Al₂O₃ [Cmc2₁], biaxial ε_∥ = +2%, (001) plane
functional: rigid-ion Morse (force field)
E_strain: 4.594 meV atom⁻¹
mean in-plane normal stress in the tension-positive convention: 3.185 GPa

ZnCo₂V [P4/mmm], sheared by +1.5% between the [110] and [001] axes
functional: PET-OMat-S (machine-learned potential)
lowest zone-center optical phonon frequency (negative if imaginary): 168.3 cm⁻¹

Au₄Sc [I4/m], ε_[110] = +1.6%, uniaxial
functional: HSE06
average volume per atom: 18 Å^3/atom

YAlC [Cmcm]
functional: HSE06
computed bandgap: 0.0 eV

Zn₃SSeTe [Cm]
functional: r²SCAN
minimum first-shell distance around Se: 2.459 Å
longest Se bond length in the first coordination shell: 2.469 Å

RhTiP [F4̄3m]
functional: r²SCAN
ΔE_f: -1.1 eV atom⁻¹

InBaSiH [P3m1]
functional: PBEsol
average volume per atom: 22 Å^3/atom

scheelite-type MoCaO₄, ε_[110] = -1.5%, uniaxial
functional: HSE06
remark: without LO-TO splitting
maximum zone-center phonon frequency (no LO-TO splitting): 929 cm⁻¹
lab value: unstrained MoCaO4 (scheelite, I41/a): highest zone-centre phonon = 880 cm⁻¹ (powder, Raman)